Calculated properties

Formula; Space group; System; expt.; Theory; Remark; Result
Al2Mg3Si3O12 garnet; -; -; -; r²SCAN, harmonic; -; "lowest optical phonon at Γ (negative if imaginary) by r2SCAN 120 cm⁻¹; highest phonon at Γ without the LO shift by r2SCAN 1068 cm⁻¹; lowest phonon among the waves that double the cell (negative if imaginary) by r2SCAN 119 cm⁻¹; most imaginary phonon (negative, or 0 if there is none) by r2SCAN 0 cm⁻¹; top of the phonon spectrum by r2SCAN 1069 cm⁻¹; mean phonon frequency by r2SCAN 484 cm⁻¹"
A15 Ta3Ge; Pm-3n; (211) surface; -; DFT (r2SCAN); -; surface energy 2.0 J/m²
Hf2OS3; Pnma, No. 62; -; -; r²SCAN+rVV10; -; "density 6.94 g/cm³; cohesive energy 6.50 eV/atom"
Y3GeSi5; P-62m; -; -; DFT (r2SCAN); -; volume 20 Å³ per atom
ordered Hf0.5Zr0.5Ga3; I4mm, No. 107; -; -; DFT-PBEsol; -; formation energy -0.5 eV per atom
Bi11La13O24Se12; Amm2, No. 38; (201) surface; -; DFT (r2SCAN); -; surface energy 0.8 J/m²
Mn5Li2O10; P-1, No. 2; -; -; r²SCAN+U; -; formation energy -2.0 eV per atom
Al12Mg13Ca4; I-43m, No. 217; -; -; DFT (r2SCAN); -; "density 2.18 g/cm³; energy above competing phases 41 meV/atom; cohesive energy 2.66 eV/atom; states at Fermi level 0.34 per eV per atom"
Si5C2N4; P31m, No. 157; (0001) surface; -; DFT (r2SCAN); may be polar; surface energy 3.4 J/m²
AlLuBa2O5; P21/m, No. 11; -; -; DFT (r2SCAN); -; formation energy -3.4 eV per atom
CaGeO3; I41/a; -; -; r²SCAN with independent particles and HSE06's gap, at long wavelengths; -; "long-wave birefringence by independent particles 0.000; long-wave refractive index by independent particles 1.80"
Ta2ZnC; P63/mmc; -; -; DFT-PBEsol; -; magnetic moment 0.0 μB per atom
VTl5O5; P1, No. 1; -; -; DD-r²SCANH with spin-orbit coupling; -; calculated band gap 2.5 eV
ZnAl; P63/mmc; -; -; DFT (r2SCAN); -; bulk modulus 89 GPa
Al20Ga4Fe7; Pm-3, No. 200; -; -; DFT-PBEsol; -; "shear modulus 67 GPa; Young's modulus 171 GPa"
thortveitite-type yttrium pyrosilicate; -; temperature: 300; thermal conductivity 6.3 W/(m K) (polycrystal, 295 K, steady-state thermoreflectance); Boltzmann equation in r²SCAN; -; "mean lattice thermal conductivity at 300 K by the Boltzmann equation in r2SCAN 8.29 W/(m K); lattice thermal conductivity in its worst direction at 300 K by the Boltzmann equation in r2SCAN 6.34 W/(m K); ratio of the best direction's lattice thermal conductivity to the worst's at 300 K by the Boltzmann equation in r2SCAN 1.70; mean width of the phonons, as a share of their frequency, at 300 K by the Boltzmann equation in r2SCAN 1.73 %; share of the lattice thermal conductivity that is tunnelling between modes at 300 K by the Boltzmann equation in r2SCAN 3.49 %"
HfMo2O8 (hafnium molybdate); C2/m, No. 12; -; -; hybrid DFT (HSE06); -; calculated band gap 4.4 eV
FeTe (iron(II) telluride); I-4m2, No. 119; -; "FeTe (P4/nmm): cohesive energy 650 kJ/mol (heats of formation); FeTe (tetragonal, P4/nmm): density 6.8 g/cm³ (298 K)"; DFT (r2SCAN); -; "density 5.42 g/cm³; cohesive energy 3.42 eV/atom"
TiAcO3; Pnma, No. 62; -; -; DFT (r2SCAN); -; calculated band gap 0.0 eV
RhNbGe; F-43m, No. 216; (110) surface; -; DFT (r2SCAN); -; surface energy 2.4 J/m²
Al2SiAs2Se2; P-42m; (100) surface; -; r²SCAN+rVV10; -; ionization energy 5.5 eV
güggenite (MgCu2O3); -; -; -; r²SCAN+U+rVV10, with HSE06's ε∞; -; "highest vibration at Γ, with the longitudinal shift 659 cm⁻¹; total width of the hyperbolic ranges 266 cm⁻¹"
GaI; Fm-3m; -; -; r²SCAN+D4; -; formation energy -0.3 eV per atom
InAgSr2P2H2; P-4m2, No. 115; -; -; hybrid DFT (HSE06); -; "highest vibration at Γ, without the longitudinal shift, in HSE06 887 cm⁻¹; strength of the strongest infrared line in HSE06 5369 km/mol per formula unit; strength per volume of all the infrared lines in HSE06 81.69 km/mol per Å³; share of the strongest infrared line in the strength of all, in HSE06 42 %"